- tetragonal MgZnCl4 [P-4m2], under uniaxial strain of -2% in the [110] direction: r²SCAN+D3(BJ) average transverse strain 0.902 %
- trigonal CrNiSe2 [P-3m1]: DFT-PBEsol total magnetic moment per atom 0.57 μB per atom
- anatase iridium oxide: PET-MAD-S 1.6 (machine-learned potential) average volume per atom 12.1 Å3/atom; vs experiment: IrO2 (P42/mnm): volume 10.68 Å³/atom (diffraction)
- tetragonal CdBe4Se5 [I-4m2]: DFT-PBEsol average volume per atom 18.9 Å3/atom
- tetragonal RbNa2Fe2F7 [I4/mmm]: PBE+U average volume per atom 14.8 Å3/atom
- monoclinic BiSb3Se4Te2 [Pm], +1.6% (001) biaxial strain: HSE06@PBE computed band gap 0.57 eV
- tetragonal Mg3F2Br4 [I4/mmm], biaxially strained by +2.4% in the (001) plane, cell otherwise fixed: PET-MAD-S 1.6 (machine-learned potential) E_strain 5.483 meV per atom, average of the two in-plane principal stresses (tension taken as positive) 1.352 GPa
- rhombohedral CrAlC [R-3m]: revTPSS electronic density of states near the Fermi level (within about 0.2 eV) 0.773 states/eV per atom
- BaCaHf2O6 [I-42m]: DFT-PBEsol density ρ 7.752 g/cm^3, average nearest-neighbor distance 2.179 angstrom, a-axis lattice constant 5.710 angstrom, unit-cell parameter c 8.284 angstrom, average Hf-site bond length (6 nearest neighbors) 2.073 angstrom
- W2MoSi4Ge2 [C2], -2.4% biaxial strain in the (001) plane: DFT (LDA) E_strain 21.89 meV per atom, average of the two in-plane principal stresses (tension taken as positive) -11.23 GPa
- wurtzite CdS [P63mc]: DFT-PBEsol Hill shear modulus 17.34 GPa, Hill-averaged Young's modulus 47.54 GPa, ν_VRH 0.371, longitudinal wave speed c_L in a polycrystal 4.168 km/s, polycrystalline transverse sound velocity 1.890 km/s, Debye characteristic temperature from elastic data 217.8 K; vs experiment: shear modulus 15 GPa (hexagonal, 293 K, polycrystal average from single-crystal data), Young's modulus 42 GPa (hexagonal, polycrystal, 293 K), Poisson's ratio 0.38 (hexagonal, 293 K, polycrystal average from single-crystal data), longitudinal speed of sound 4500 m/s (hexagonal, point group 6mm, single crystal, extensional mode), transverse speed of sound 1.84 km/s (wurtzite), Debye temperature 219 K (wurtzite, 0 K)
- Heusler ScPd2In [Fm-3m]: DFT-PBE bulk modulus B 119 GPa
- orthorhombic TiNbSi4 [Amm2], -1.5% (001) biaxial strain: DFT-PBE a-axis lattice constant 3.541 angstrom, b-axis length 3.498 angstrom, unit-cell parameter c 13.96 angstrom, density ρ 4.863 g/cm^3, average nearest-neighbor distance 2.490 angstrom, minimum first-shell distance around Si 2.402 angstrom
- monoclinic Al4Ga3BN8 [Pm]: rev-vdW-DF2 (remark: doubtful: it includes the strain energy of another functional's geometry) E_f -1.05 eV per atom
- rhombohedral BiAlO3 [R3c]: PW91 (remark: doubtful: it includes the strain energy of another functional's geometry) E_f -2.08 eV per atom
- Y3Sc2InN6 [Cm], +2% biaxial strain in the (001) plane: DFT-PBEsol average volume per atom 13.4 Å3/atom